Q: What does GGA-PBEsol give for GeGa2Te4 in I-4m2, No. 119?
A: The cell volume per atom is 27 Å^3/atom.

Q: What does GGA-PBE give for CrFeAs2 in P-3m1 (+1% biaxial strain in the (0001) plane)?
A: The net magnetic moment μ is 0.6 μB/atom.

Q: What does PET-OMat-S (machine-learned potential) give for TaNbN2 in Pmm2, No. 25?
A: The cell volume per atom is 11 Å^3/atom.

Task: estimate the r²SCAN+rVV10 result for Co2TiWO8 in Amm2, No. 38 (lattice fixed to that of Co2ZrWO8).
Answer: highest spin moment of any atom 2.810 μ_B

Q: What does GGA-PBEsol give for Fe2NiCu in Cm, No. 8?
A: The mean density of states in a window of roughly ±0.2 eV centred on EF is 0.739 states/eV per atom, the Fermi-surface average of vF is 3.324 10⁵ m/s, the degree of spin polarisation around EF is -52.13 % and the highest spin moment of any atom is 2.503 μ_B.

Q: What does SevenNet-l3i5 (machine-learned potential) give for K2CoI4 in P21/m, No. 11 (+0.8% isotropic strain within the (001) plane)?
A: The cell volume per atom is 44 Å^3/atom.

Task: estimate the PET-OMat-S (machine-learned potential) result for Mg2Cd2SSeTe2 in Pmm2, No. 25 (remark: without LO-TO splitting).
Answer: maximum zone-center phonon frequency (no LO-TO splitting) 291 cm⁻¹

Q: What does GGA-PBEsol give for Mn2ZrTiO6 in R3, No. 146 (remark: not the ground state)?
A: The net magnetic moment μ is 1.0 μB/atom.

Task: estimate the GGA-PBEsol result for Cd3Hg3Zn2Se8 in Cmm2, No. 35 (+2.4% biaxial strain parallel to (001), zero out-of-plane strain) (remark: without LO-TO splitting).
Answer: maximum zone-center phonon frequency (no LO-TO splitting) 192 cm⁻¹

Q: What does PBE+U give for GdRu4B4 in P42/n?
A: The highest spin moment of any atom is 6.890 μ_B.

Task: estimate the LDA result for Sn2HfTiO6 in Fm-3m.
Answer: directional harmonic mean hole mass ⟨1/mh*⟩⁻¹ 0.348 m_0

Q: What does rev-vdW-DF2 give for AlB2-type yttrium diboride?
A: The compression modulus is 166 GPa.

Q: What does r²SCAN give for ScInZn2Al2O8 in Pm (at 3 GPa) (remark: doubtful)?
A: The directional harmonic mean hole mass ⟨1/mh*⟩⁻¹ is 1.888 m_0.

In experiments on Ni (Fm-3m), the saturation moment per atom is 0.6 μB (bulk).
Task: estimate the r²SCAN result for fcc nickel.
Answer: net magnetic moment μ 0.7 μB/atom

Q: What does GGA-PBE give for ZnInAl in P4mm (remark: doubtful)?
A: The Fermi-surface average of vF is 9.564 10⁵ m/s.

Task: estimate the GGA-PBEsol result for In2AlP2Sb in Imm2 (-0.75% biaxial strain in the (100) plane) (remark: without LO-TO splitting).
Answer: maximum zone-center phonon frequency (no LO-TO splitting) 369 cm⁻¹

Task: estimate the GGA-PBE result for SnSi2O6 in C2, No. 5.
Answer: cell volume per atom 15 Å^3/atom

Task: estimate the GFN1-xTB (tight binding) result for Ti4C3 in R3m, No. 160.
Answer: cell volume per atom 11 Å^3/atom

Q: What does MS2 give for TiNb3Ru8Al4 in R-3m (-1.2% biaxial strain in the (0001) plane)?
A: The calculated bandgap is 0.0 eV.

Task: estimate the GGA-PBE result for copper indium selenide in I-42d, No. 122 (lattice fixed to that of CuGaSe2).
Answer: average nearest-neighbour interatomic distance 2.399 angstrom and average In-site bond length (4 nearest neighbors) 2.569 angstrom

Q: What does MS2 give for monoclinic HfO2 in P21/c (remark: doubtful: it includes the strain energy of another functional's geometry)?
A: The energy relative to the fluorite phase is -81.53 meV/atom.

Task: estimate the GGA-PBEsol result for AlGaPSb in Pm, No. 6 (remark: doubtful).
Answer: CBM effective mass 0.15 m_0

In experiments on LaTa3O9 (Pnma), the volume is 12.11 Å³/atom (diffraction).
Q: What does SevenNet-0 (machine-learned potential) give for LaTa3O9 in C2/m, No. 12?
A: The cell volume per atom is 14 Å^3/atom.

Task: estimate the HSE06@PBE result for NaLiGa2Se4 in C2221 (on the lattice of NaLiAl2Se4).
Answer: calculated bandgap 2.9 eV